BiSnCu in F-43m, under 4.5 GPa
functional: PET-OMAD-S (machine-learned potential)
minimum optical phonon frequency ω$_{min}$ at the Γ point (imaginary modes negative): 104.1 cm^-1

scheelite-type WCaO$_{4}$, under 6 GPa
functional: DFT (PBEsol)
mean atomic volume: 12.0 Å3/atom
expt.: WCaO4 (I41/a) at ambient pressure: volume = 13.02 Å³/atom (298 K, diffraction)